| crystal | space group | system | functional | remark | result | measured |
|---|---|---|---|---|---|---|
| tetragonal Co4Ni4AsP3 | I4mm, no. 107 | - | WC | - | volume 11.3 Å³ per atom | - |
| orthorhombic Ti2VSi3 | Amm2, no. 38 | - | hybrid DFT (HSE06) | - | energy of formation -0.54 eV per atom | - |
| hexagonal Nb4InC2O | P-6m2, no. 187 | - | DFT-PBEsol | - | volume 13.4 Å³ per atom | - |
| orthorhombic MgSiAsP | I212121, no. 24 | - | DD-RSH-CAM | - | computed smallest direct gap 2.008 eV | - |
| monoclinic GaAl3P3Sb | Cm, no. 8 | -1% uniaxial strain along [010] | r2SCAN-L | - | computed smallest direct gap 0.499 eV | - |
| tetragonal Mg3Cu4Al | P4/mmm, no. 123 | on the lattice of Mg3Rh4Al | hybrid DFT (HSE06) | - | computed band gap 0.00 eV | - |
| orthorhombic NaC | Immm, no. 71 | - | WC | - | volume 17.7 Å³ per atom | volume 18.05 Å³/atom (diffraction) |
| Mg3Ti2Ru | P4/mmm | on the lattice of Mg3Sc2Ru | HSE12+SOC | doubtful: the run may have ended in a false, metastable or unconverged electronic or spin state | density of states within about 0.2 eV of the Fermi level 0.578 states/eV per atom | - |